Computed values

CsLiZrF6 in P312, trigonal / r²SCAN (remark: without LO-TO splitting) / highest zone-center phonon 576 cm⁻¹
Ti4C5 in I4/m, tetragonal / r²SCAN (remark: without LO-TO splitting) / highest zone-center phonon 615 cm⁻¹
Rb2Cs2OBr2 in I4/mmm, tetragonal / MACE-MPA-0 (machine-learned potential) (remark: without LO-TO splitting) / highest zone-center phonon 244 cm⁻¹
YHfN2 in R-3m, rhombohedral / PET-OMat-S (machine-learned potential) (remark: without LO-TO splitting) / highest zone-center phonon 535 cm⁻¹
ScIn2S4Br in C2/m, monoclinic / PET-MAD-S 1.6 (machine-learned potential) (remark: without LO-TO splitting) / highest zone-center phonon 316 cm⁻¹
ordered Hg0.5Zn0.5Te in P-4m2, tetragonal / Stillinger-Weber (force field) (remark: without LO-TO splitting) / highest zone-center phonon 268 cm⁻¹
SrMg2PtCd in I4mm, tetragonal / GGA-PBEsol (remark: without LO-TO splitting) / highest zone-center phonon 274 cm⁻¹
gallium germanium telluride (GaGeTe) in C2/m, monoclinic / r2SCAN+rVV10 (remark: without LO-TO splitting) / highest zone-center phonon 297 cm⁻¹; vs observed: GaGeTe (alpha, trigonal layered, R-3m): highest zone-centre phonon = 296 cm⁻¹ (300 K, Raman scattering)
Z-phase TaCrN in P4/nmm, -1.5% biaxial strain in the (001) plane / HSE (remark: without LO-TO splitting) / highest zone-center phonon 659 cm⁻¹
CsAcSeTe in R3m, -0.8% uniaxial strain along [0001] / HSE (remark: without LO-TO splitting) / highest zone-center phonon 130 cm⁻¹
YInSTe in R3m / PET-MAD-S 1.6 (machine-learned potential) (remark: without LO-TO splitting) / highest zone-center phonon 231 cm⁻¹
In2Al2P3As in P-4m2, on the lattice of In2Ga2P3As / GGA-PBEsol (remark: without LO-TO splitting) / highest zone-center phonon 416 cm⁻¹
CuPO2 in I-42d / HSE (remark: doubtful: it relaxed to a cell whose proportions differ from the given one's by over 8%; without LO-TO splitting) / highest zone-center phonon 373 cm⁻¹
BaMn2Sb2 in I4/mmm / r²SCAN (remark: not the ground state; doubtful: it relaxed to a cell whose proportions differ from the given one's by over 8%; without LO-TO splitting) / highest zone-center phonon 181 cm⁻¹
B2Al4P5As in P3m1 / CHGNet 0.3.0 (machine-learned potential) (remark: without LO-TO splitting) / highest zone-center phonon 673 cm⁻¹
In2BBi3 in Cm, monoclinic / GGA-PBEsol (remark: without LO-TO splitting) / highest zone-center phonon 509 cm⁻¹
Heusler NbCo2Al in Fm-3m, +1.5% shear strain between [001] and [110] / GGA-PBEsol (remark: without LO-TO splitting) / highest zone-center phonon 330 cm⁻¹
Nb11Ru in Immm, orthorhombic / GGA-PBEsol (remark: without LO-TO splitting) / highest zone-center phonon 242 cm⁻¹
LaTeCl in P4/nmm / GGA-PBEsol (remark: without LO-TO splitting) / highest zone-center phonon 236 cm⁻¹
ordered CsLaS0.5Se1.5 in P3m1, trigonal, (0001) in-plane biaxial strain of +0.75% / r²SCAN (remark: without LO-TO splitting) / highest zone-center phonon 228 cm⁻¹
InNiSb in F-43m, cubic / GGA-PBEsol (remark: without LO-TO splitting) / highest zone-center phonon 163 cm⁻¹
Ba2LuO3Br in P4/nmm, tetragonal / r2SCAN+D3(BJ) (remark: without LO-TO splitting) / highest zone-center phonon 591 cm⁻¹
HfSSe in P3m1, trigonal, (0001) in-plane biaxial strain of -2.4% / PET-OMat-S+D3(BJ) (machine-learned potential) (remark: without LO-TO splitting) / highest zone-center phonon 339 cm⁻¹
Hg4BeSe2Te3 in Imm2, orthorhombic / PET-OMat-S (machine-learned potential) (remark: without LO-TO splitting) / highest zone-center phonon 406 cm⁻¹